SnCrO5 (Pm)
functional: DFT-PBEsol
remark: doubtful
CBM effective mass: 0.84 m_0

AsGa4AlN6 (P3m1)
functional: PET-MAD-S 1.6 (machine-learned potential)
volume: 11.9 Å3/atom

Mg8S7Se (P3m1)
functional: DFT-PBE
calculated bandgap energy: 2.61 eV

ScInO3 (R3c), +2% equibiaxial strain in (0001)
functional: DFT-PBEsol
cell length a: 5.509 Å
c-axis length: 14.12 Å
mass per unit volume: 5.577 g/cm³
nearest-neighbor distance averaged over all atoms: 2.093 Å
d_min(O–first shell): 2.079 Å
longest O–neighbour distance in the first coordination sphere: 2.287 Å

WSeTe, nanosheet, uniaxially strained in-plane by +2%, normal to a shortest lattice vector, remaining dimensions unchanged
functional: DFT-PBEsol
E_vac − E_CBM: 3.57 eV

zincblende BP, +1.5% equibiaxial strain in (001)
functional: GW (G0W0 from PBEsol)
calculated direct gap E_g,dir: 4.044 eV
expt.: BP (F-43m): smallest direct gap 4.25 eV (film, photo- and electroreflectance)

HfSi5C6 (P3m1)
functional: DFT-PBEsol
CBM effective mass: 0.93 m_0

hexagonal ZnSe, biaxially strained by +2% in the (0001) plane, cell otherwise fixed
functional: DFT-PBE
energy difference ΔE with respect to the unstrained lattice: 7.100 meV atom⁻¹
avg. in-plane stress (+ = tension): 2.479 GPa

ordered Sn0.25Si0.75 (Fmm2), -0.75% equibiaxial strain in (010)
functional: SevenNet-l3i5 (machine-learned potential)
volume: 24.8 Å3/atom

In2GaN3 (P3m1)
functional: GFN1-xTB (tight binding)
volume: 15.7 Å3/atom

La2Si2O7 (Fd-3m), -1.6% uniaxial strain parallel to [001]
functional: DFT-PBE
calculated direct gap E_g,dir: 3.791 eV

LaScB2Se6 (R-3)
functional: MACE-MPA-0 (machine-learned potential)
bulk modulus B: 51 GPa

LaScO3 (P3m1), on the lattice of LaLuO3
functional: GW (G0W0 from PBE)
calculated direct gap E_g,dir: 5.358 eV
expt.: unstrained LaScO3 (Pnma): band gap 6.0 eV (onset of optical conductivity)

Ba3HgCrO6 (C2/c)
functional: PBE+U
cell length a: 10.08 Å
b: 10.19 Å
c-axis length: 7.034 Å
lattice parameter β (conventional cell): 91.90 degrees

TaVS5 (I4mm)
functional: AM05
remark: doubtful: it includes the strain energy of another functional's geometry
formation energy per atom: -0.42 eV/atom

cristobalite-type GeO2 (P41212)
functional: DFT-PBEsol
wavenumber of the lowest-lying optical phonon at the Brillouin zone centre (negative if imaginary): 71.29 cm^-1
mean high-frequency relative permittivity: 2.960
directionally averaged long-wavelength refractive index: 1.720
birefringence (n_e − n_o): -0.008
expt.: GeO2 (P42/mnm): electronic permittivity 4.4 (along c); GeO2 (hexagonal, P3121): size of the birefringence 0.04; GeO2 (quartz, P3121): refractive index 1.735

LiBiO3 (R-3)
functional: r2SCAN+D4
volume: 12.2 Å3/atom

SnSi2O6 (C2)
functional: PET-OMat-S (machine-learned potential)
volume: 14.9 Å3/atom

Pb3S2Se (I4/mmm)
functional: PBE0@PBE
calculated bandgap energy: 1.15 eV

SnSeTe (P3m1)
functional: PBE+D3(BJ)
cell length a: 4.120 Å
c-axis length: 5.494 Å
mass per unit volume: 6.688 g/cm³
nearest-neighbor distance averaged over all atoms: 2.892 Å
d_min(Te–first shell): 2.968 Å
longest Te–neighbour distance in the first coordination sphere: 3.201 Å

TiNb2TaO8 (Pm)
functional: DFT-PBE
average DOS within approximately ±0.4 eV of the Fermi level: 0.492 states/eV per atom
spin polarisation of the electronic states near the Fermi level: 11.71 %
maximum spin magnetic moment on a single atom: 0.221 μB

NiAs-type PdSb, initial symmetry P63/mmc
functional: PET-OMat-S (machine-learned potential)
formation energy per atom: -0.42 eV/atom

RuCo4Si10 (C2/m), +1.5% uniaxial strain along [010], other dimensions held
functional: DFT-PBE
average DOS within approximately ±0.4 eV of the Fermi level: 0.353 states/eV per atom
energy difference ΔE with respect to the unstrained lattice: 2.464 meV atom⁻¹
axial stress under uniaxial loading (tensile positive): 3.977 GPa

Al4C2Si (R3m)
functional: DFT-PBE
formation energy per atom: 0.18 eV/atom

NbMoRu2 (P4/mmm), +0.75% equibiaxial strain in (100)
functional: PET-OMAD-S (machine-learned potential)
wavenumber of the lowest-lying optical phonon at the Brillouin zone centre (negative if imaginary): 92.79 cm^-1

In2GaAlN4 (Pm), +1% uniaxial strain parallel to [010]
functional: DFT (r2SCAN)
longest Al–neighbour distance in the first coordination sphere: 1.992 Å
average lateral strain: -0.272 %

Pd3Sn (P-6m2), +2.4% biaxial strain in the (0001) plane
functional: revTPSS
average DOS within approximately ±0.2 eV of the Fermi level: 0.678 states/eV per atom
Fermi velocity averaged over the Fermi surface: 3.984 10⁵ m/s

Ti4AlCN4 (R3m)
functional: SCAN
average DOS within approximately ±0.2 eV of the Fermi level: 0.305 states/eV per atom

Li3Al2 (R-3m), +1.2% equibiaxial strain in (11-20)
functional: DFT-PBE
volume: 16.5 Å3/atom

GaTaS2Se2 (P2/m)
functional: DFT-PBEsol
average DOS within approximately ±0.2 eV of the Fermi level: 0.212 states/eV per atom

Cu6FeGeS8 (F-43m), at p = 20 GPa
functional: PET-OMat-S (machine-learned potential)
volume: 15.1 Å3/atom

Co3Cu4Pt (P3m1), +1.6% equibiaxial strain in (0001)
functional: EAM (force field)
volume: 12.0 Å3/atom